DFT results

## BaNb2O6Sr (#123)
PBE+rVV10L results
theoretical band gap: 0.00 eV

## germanium(IV) nitride (#220), -0.75% (110) biaxial strain
HSE06@PBE results
theoretical band gap: 3.08 eV

## vacancy-ordered double perovskite Rb2SnBr6 (Fm-3m), +1% biaxial strain in the (110) plane
HSE06@PBE results
theoretical band gap: 2.32 eV

## Pb2CdS2Se (P3m1)
LDA results
theoretical band gap: 0.38 eV

## MoSe4W (#59), -3% uniaxial strain parallel to [001]
PBE0 results
theoretical band gap: 2.01 eV
experimental value: Mo0.5W0.5Se2 (monolayer, P63/mmc): optical gap = 1.57 eV (monolayer, 300 K, photoluminescence)

## MgHgS2 (R3m), -3.6% biaxial strain in the (0001) plane, other dimensions held
HSE06@PBE results
theoretical band gap: 1.90 eV

## AgAlO3 (#221)
GGA-PBEsol results
theoretical band gap: 0.00 eV

## GaInN2 (#115), (001)-plane biaxial strain: -3%, cell clamped out of plane
GW (G₀W₀@PBE) results
theoretical band gap: 0.97 eV
experimental value: In0.5Ga0.5N (alloy, wurtzite, P63mc): band gap = 1.75 eV (film, 295 K, optical absorption)

## SiO2 (P6222), at 9 GPa
HSE results
theoretical band gap: 7.63 eV
experimental value: SiO2 (amorphous, fused silica) at ambient pressure: band gap = 9.0 eV (298 K)

## N3TiVZr (#156), in the ZrTiNbN3 lattice
GGA-PBEsol results
theoretical band gap: 0.00 eV

## Sb2S3 (Pnma)
HSE06@PBE results
theoretical band gap: 1.71 eV
experimental value: band gap = 1.72 eV (stibnite)

## 4H-silicon carbide (#186), at 6 gigapascals
HSE results
theoretical band gap: 3.21 eV
experimental value: SiC (4H, P63mc) at ambient pressure: band gap = 3.26 eV (indirect)

## SiSn (#8)
PBE0 results
remark: doubtful: the step to a band edge, which was taken from another method's bands, may not hold here
theoretical band gap: 0.00 eV

## HfCl3 (P-31m)
PBE+D3(BJ) results
theoretical band gap: 0.00 eV

## NiAs-type NiBi (P63/mmc), +1.6% biaxial strain in the (11-20) plane, other dimensions held
LDA results
theoretical band gap: 0.00 eV
experimental value: unstrained NiBi (B8_1, P63/mmc): band gap = 0 eV (a metal, no gap)

## 2H-tungsten diselenide, at 6 gigapascals
GFN1-xTB (tight binding) results
theoretical band gap: 0.66 eV
experimental value: WSe2 (P63/mmc) at ambient pressure: band gap = 1.2 eV (indirect)

## MgMnTe2 (P-4m2)
LDA results
theoretical band gap: 1.42 eV

## Cd2HgSeTe2 (#156)
WC results
theoretical band gap: 0.00 eV

## InSbSe2Te (R3m)
PBEsol+D3 results
remark: doubtful: the gap is so narrow that the bands may be crossed or inverted
theoretical band gap: 0.13 eV

## Cd2Cl6Zn (#164)
LDA results
theoretical band gap: 3.52 eV

## SnGeO4 (Cmmm)
GLLB-SC results
theoretical band gap: 2.90 eV

## Al4GaN5 (#44)
GGA-PBEsol results
theoretical band gap: 3.06 eV

## hexagonal WSi2 (P6222), -3% biaxial strain in the (0001) plane
GGA-PBE results
theoretical band gap: 0.24 eV
experimental value: WSi2 (hexagonal, P6222): band gap = 0.4 eV (film, thermal gap from intrinsic region above 800 K, metastable phase, sheet resistivity vs temperature)

## gahnite (zinc aluminate)
optB88-vdW results
theoretical band gap: 4.48 eV

## O7ScSi2Y (#5), +3.6% (001) biaxial strain
GGA-PBEsol results
theoretical band gap: 4.44 eV

## HfSnSi2O8 (I-4m2), -1% biaxial strain in the (110) plane
GGA-PBE results
theoretical band gap: 2.87 eV

## tungsten dioxide, atomically thin sheet
optB88-vdW results
theoretical band gap: 1.38 eV

## B2 CoFe, at 7.5 gigapascals
GGA-PBE results
theoretical band gap: 0.00 eV
experimental value: CoFe (phase not stated) at ambient pressure: band gap = 0 eV (metallic, no gap)

## Pd3Bi2AlI2 (I-4m2), at 1.5 GPa
rev-vdW-DF2 results
theoretical band gap: 0.00 eV

## ZrPt2Se6 (P-3m1), -1% uniaxial strain along [1-100]
GFN1-xTB (tight binding) results
remark: doubtful: it relaxed to a cell whose proportions differ from the given one's by over 8%
theoretical band gap: 0.00 eV

## titanium ditelluride, atomically thin sheet, +2.4% equibiaxial in-plane strain
r²SCAN results
theoretical band gap: 0.00 eV

## cubic BTO (#221)
GW (G₀W₀@LDA) results
theoretical band gap: 3.21 eV
experimental value: band gap = 3.41 eV (thermal gap from high-temperature equilibrium conductivity (above 600 C), conductivity minimum vs PO2)